DFT results

- (001) PtS2 surface (space group No. 227), 10.0 Å thin film: HISS+SOC calculated band gap 1.42 eV; vs expt.: bulk PtS2 (P-3m1): band gap 0.7 eV (powder, quoted from Hulliger)